Zr6MnSnPb (P-6, no. 174) by optB88-vdW => calculated band gap 0.00 eV
Au3Cu2 (I4/mmm, no. 139) by PBEsol => calculated band gap 0.00 eV
NbVMo3 (Cmcm, no. 63), (001) face, thickness t = 6.6 Å by HSE06 => calculated band gap 0.00 eV
AuAg4 (I4/m, no. 87), (110) face, thickness t = 9.1 Å by HSE06 => calculated band gap 0.00 eV
ZnO2 (Pa-3) by HSE06 => calculated band gap 4.46 eV [lab value: ZnO2 (Pa-3): band gap 4.6 eV (nanostructure, optical absorption)]
Ta3TiC2Sn2 (P3m1, no. 156), (11-20) face, thickness t = 8.0 Å by HSEsol+SOC => calculated band gap 0.00 eV
Ga2AlP3 (Cc, no. 9), (010) face, thickness t = 5.8 Å by HSE06 => calculated band gap 1.16 eV
Hf2ZrTiS8 (Pm, no. 6), two-dimensional (2D) nanosheet, 2-layer by HSE06+D3 => calculated band gap 1.51 eV
YMoN3 (Pmc21, no. 26) by mTASK => calculated band gap 1.67 eV
Ti3NbAl8 (Cm, no. 8) by r2SCAN => calculated band gap 0.00 eV
CdZn3Te4 (Cm, no. 8) by HISS+SOC => calculated band gap 1.93 eV
HfZr2N (Cmc21, no. 36), (100) face, thickness t = 6.4 Å by HSE06 => calculated band gap 0.00 eV
In4Se3S (Pm), sheet, 2 layers by HSE12 => calculated band gap 2.20 eV
BaAl2Te4 (P4/nbm), (101) surface, 7.8 Å film by HSE06 => calculated band gap 2.67 eV
WMoTeS2Se, two-dimensional (2D) nanosheet by rev-vdW-DF2 => calculated band gap 1.38 eV
Fe2Ge (P-62m, no. 189), (10-10) face, thickness t = 5.7 Å by PBEsol+DMFT => calculated band gap 0.00 eV